orthorhombic Hf3Zr4Sn (Pmm2, no. 25) / MACE-MPA-0 (machine-learned potential) / heat of formation: -0.11 eV/atom
Ti2TaCu6Pt3 (Pmm2) / r²SCAN / heat of formation: -0.20 eV/atom
zirconium disulfide (ZrS2), 2D sheet, -1.5% uniaxial strain along a shortest lattice vector / PET-OMAD-S+D3(BJ) (machine-learned potential) (remark: without LO-TO splitting) / highest optical phonon frequency at Γ: 346 cm-1
Al5Co2MnPtAu (Pm), on the lattice of Al5Co2MnPtNi / GGA-PBEsol / average DOS within approximately ±0.2 eV of the Fermi level: 0.512 states/eV per atom / degree of spin polarisation around EF: -0.05 % / largest local magnetic moment (spin contribution): 0.973 μB
tetragonal BiScAl2O6 (I-42m, no. 121), at 2 GPa / DFT-LDA / calculated Eg (direct): 2.714 eV
orthorhombic CdBe4STe4 (Imm2, no. 44) / MACE-MPA-0+D3(BJ) (machine-learned potential) / lowest zone-center optical phonon frequency (negative if imaginary): 55.54 cm-1
hexagonal ordered W0.5Mo0.5SSe (P-6m2, no. 187) / GW (G0W0 from PBE) (remark: doubtful) / calculated bandgap energy: 1.07 eV; vs experiment: W0.5Mo0.5SSe (alloy, P63/mmc): optical gap 1.74 eV (nanostructure, UV-Vis absorbance)
orthorhombic W2Co2CuAl3 (Pmmm, no. 47), +0.75% biaxial strain in the (100) plane / GGA-PBE / lattice constant a: 3.600 Å / lattice constant b: 4.032 Å / unit-cell edge length c: 7.446 Å / density ρ: 9.680 g/cc / mean NN distance: 2.568 Å / minimum first-shell coordination distance d_min of W: 2.555 Å
InGaO3 (R-3) / TPSS (remark: doubtful: it includes the strain energy of another functional's geometry) / heat of formation: -1.75 eV/atom
trigonal HfZrSnS6 (P3m1, no. 156) / SevenNet-0 (machine-learned potential) (remark: without LO-TO splitting) / highest optical phonon frequency at Γ: 279 cm-1
RhSb3 (Im-3) / GGA-PBE / lattice constant a: 9.375 Å / density ρ: 7.549 g/cc / mean NN distance: 2.645 Å; vs experiment: a = 9.232 Å (CoAs3 type), density 7.9 g/cm³ (skutterudite, 298 K, X-ray density)
CuPt-ordered GaP0.5As0.5 (R3m, no. 160), +3% uniaxial strain along [0001] / GGA-PBE / lattice constant a: 3.958 Å / unit-cell edge length c: 20.08 Å / density ρ: 4.486 g/cc / mean NN distance: 2.435 Å / minimum first-shell coordination distance d_min of P: 2.424 Å / maximum first-shell P–neighbour separation r_max: 2.430 Å
rhombohedral magnesium silicon nitride (MgSiN2) (R3m, no. 160) / PET-OMAD-S+D3(BJ) (machine-learned potential) / heat of formation: -1.05 eV/atom
orthorhombic Ti8BiO7 (Cmmm, no. 65), +2.4% biaxial strain in the (001) plane, other dimensions held / GGA-PBE (remark: doubtful) / E_strained − E_unstrained: 15.61 meV/atom
rhombohedral PbGePAs (R3m, no. 160) / vdW-DF-cx / average DOS within approximately ±0.2 eV of the Fermi level: 0.340 states/eV per atom / Fermi-surface average of vF: 8.796 10⁵ m/s
hexagonal carbon dioxide (CO2) (P6_3/mmc, no. 194) / DFT-LDA / electron effective mass: 1.36 m_0
trigonal B2NP (P3m1, no. 156) / GGA-PBE / calculated bandgap energy: 0.44 eV
rokühnite (H4FeO2Cl2) / HSEsol / calculated bandgap energy: 3.79 eV
YScAlN3 (Imm2) / GGA-PBEsol / directional harmonic mean hole mass ⟨1/mh*⟩⁻¹: 0.417 m_0
trigonal ordered Hg0.5Cd0.5Se (P3m1, no. 156) / GGA-PBE (remark: without LO-TO splitting) / highest optical phonon frequency at Γ: 170 cm-1
hexagonal CoPd (P-6m2, no. 187) / DFT-LDA / net magnetization: 1.09 μB per atom; vs experiment: CoPd (phase not stated): saturation moment per atom 1.16 μB
monoclinic In2PtBi2 (C2/c, no. 15), +2.4% biaxial strain in the (001) plane / GGA-PBE (remark: doubtful) / average DOS within approximately ±0.2 eV of the Fermi level: 0.544 states/eV per atom
orthorhombic CsFeRhF6 (Imma, no. 74) / PBE+U / largest local magnetic moment (spin contribution): 3.790 μB
Ge3SSeTe (P3m1) / LDA+SOC / calculated bandgap energy: 0.27 eV
cubic potassium hexachlorotungstate(IV) (K2WCl6) (Fm-3m, no. 225), at 1 GPa / SevenNet-l3i5 (machine-learned potential) / mean atomic volume: 26.4 A^3/atom
trigonal InBiS2 (P3m1, no. 156), at 6 GPa / GGA-PBE / average DOS within approximately ±0.2 eV of the Fermi level: 0.238 states/eV per atom / Fermi-surface average of vF: 7.000 10⁵ m/s
hexagonal BaAlGe (P-6m2, no. 187) / GGA-PBEsol / elastic stiffness constant C13: 22.93 GPa / elastic stiffness constant C33: 69.45 GPa / elastic stiffness constant C44: 36.75 GPa / Hill-averaged Poisson ratio: 0.197 / longitudinal wave speed cL in a polycrystal: 4.479 km/s / vt (polycrystal): 2.753 km/s
B2 nickel monoaluminide, +1% uniaxial strain along [111] / PW91 / mean atomic volume: 12.2 A^3/atom; vs experiment: unstrained NiAl (Pm-3m): volume 11.96 Å³/atom (diffraction)
6H-silicon carbide, -1% biaxial strain in the (0001) plane / GGA-PBEsol / lattice constant a: 3.050 Å / unit-cell edge length c: 15.15 Å / density ρ: 3.274 g/cc / mean NN distance: 1.872 Å / minimum first-shell coordination distance d_min of Si: 1.871 Å / maximum first-shell Si–neighbour separation r_max: 1.892 Å; vs experiment: unstrained SiC (6H, P63mc): a = 3.086, c = 15.117 Å (298 K), density 3.21 g/cm³
orthorhombic HfSnGe2O8 (Cmm2, no. 35), -1.2% biaxial strain in the (010) plane / GGA-PBEsol / electron effective mass: 0.29 m_0
trigonal Ru3Ir (P-3m1, no. 164), +1% biaxial strain in the (11-20) plane / r²SCAN / average DOS within approximately ±0.2 eV of the Fermi level: 0.826 states/eV per atom / E_strained − E_unstrained: 6.005 meV/atom / mean in-plane stress σ∥ (positive = tensile): 7.080 GPa
tetragonal NiAuSi4 (P4/mmm, no. 123), at 4.5 GPa / GGA-PBE / lattice constant a: 3.856 Å / unit-cell edge length c: 6.176 Å / density ρ: 6.654 g/cc / mean NN distance: 2.397 Å / minimum first-shell coordination distance d_min of Au: 2.590 Å / maximum first-shell Au–neighbour separation r_max: 2.590 Å